DFT results

With DFT (r2SCAN), we obtain for HgPtO2 (space group R-3m) a L* of 63, a CIELAB red-green coordinate a* of 4, a b* (CIELAB color) of 11 and a CIELAB chroma C* of 12.
With DFT (r2SCAN), we obtain for Nb2Pd9Bi (space group P4/mmm) an average imaginary part of the interband relative permittivity (800–2500 nm) of 48.
With DFT (r2SCAN), we obtain for ZrPt5P (space group P4/mmm) a density of states at the Fermi level of 0.35 per eV per atom.
Calculations on C12H13NO6 (space group P-1) with r2SCAN+SOC yield a spin splitting of the valence band of 0.00 meV, a valence-band spin-splitting coefficient α of 0.00 eV Å, an energy separation of the spin-split conduction bands of 0.00 meV and a spin-splitting parameter α of the conduction band of 0.00 eV Å.
With r2SCAN+rVV10, we obtain for Y6Sn2BiTe3 (space group C2/m) an average QTAIM atomic volume of Y of 17.3 Å3, an average QTAIM atomic volume of Sn of 42.5 Å3, an average QTAIM atomic volume of Bi of 43.2 Å3 and an average QTAIM atomic volume of Te of 42.4 Å3.
Calculations on CoPt5Sb (space group P4/mmm) with DFT (r2SCAN) yield a relative change in magnetic moment per unit volumetric strain, (dM/M)/(dV/V) of 0.28 and a bulk modulus (K) of 203 GPa.
With DFT (r2SCAN), we obtain for BaMg6Zn4 (space group P-6m2) a minimum Mg–Zn interatomic distance of 2.69 Å, a first-neighbor distance r(Zn–Zn) of 2.74 Å and a minimum Ba–Mg interatomic distance of 3.58 Å.
With DFT (r2SCAN), we obtain for Rb2SiTe3O12 (space group R-3m) an electric field gradient Vzz at Rb of 0.98 ×10²¹ V/m², a Rb-site field-gradient asymmetry parameter of 0.00, an absolute value of eQV_zz/h at the rubidium nucleus of 3.15 MHz, a highest pure quadrupole resonance frequency of rubidium of 1.58 MHz, an electric field gradient Vzz at Si of -0.33 ×10²¹ V/m² and a Si-site field-gradient asymmetry parameter of 0.00.
With DFT (r2SCAN), we obtain for InNbS2 (space group P-6m2) an interband contribution to ε2 at 0.5 eV of 20, an interband contribution to ε2 at 0.75 eV of 23, an interband contribution to ε2 at 1 eV of 19, an interband contribution to ε2 at 1.25 eV of 16, an interband contribution to ε2 at 1.5 eV of 9.5 and an interband contribution to ε2 at 2 eV of 9.4.
When CuSe2O5 (monoclinic, C2/c) is measured, the ordered moment is 0.52 μB (single crystal, for Cu, 6 K, single-crystal neutron diffraction). Calculations on copper diselenite (CuSe2O5) (space group Pbcn) with hybrid DFT (HSE06) yield a max. abs. magnetic moment per Cu atom (within atomic spheres) of 0.79 μB.
Calculations on LaIn2Sn2 (space group Cmcm) with DFT (r2SCAN) yield a ⟨q_Bader⟩(La) of 1.30 e, a ⟨q_Bader⟩(In) of -0.13 e and a ⟨q_Bader⟩(Sn) of -0.52 e.
Calculations on Fe4OF6 (space group P42/nmc) with r2SCAN+U shifted to the HSE06 gap yield a refractive index at 589 nm (E ⊥ c) of 1.70 and a refractive index at 589 nm for light polarized along c of 1.67.
Calculations on KLuMo2O8 (space group Pbcn) with DFT (r2SCAN) yield a calculated band gap of 3.89 eV.
Calculations on La2Ni4PdGa3 (space group P-4m2) with DFT (r2SCAN) yield a relative change in magnetic moment per unit volumetric strain, (dM/M)/(dV/V) of 1.53 and a bulk modulus (K) of 109 GPa.
With r2SCAN+rVV10, we obtain for ZnIn2Te2S2 (space group C2) an average QTAIM atomic volume of Zn of 15.4 Å3, an average QTAIM atomic volume of In of 21.5 Å3, an average QTAIM atomic volume of Te of 40.2 Å3 and an average QTAIM atomic volume of S of 31.1 Å3.
With DFT (r2SCAN), we obtain for YMg11Cu (space group C2/m) an absorption cross section per unit volume of a small sphere in water from 400 to 700 nm of 10 μm²/μm³ and an absorption cross section per unit volume of a small sphere in water from 700 to 1350 nm of 3.1 μm²/μm³.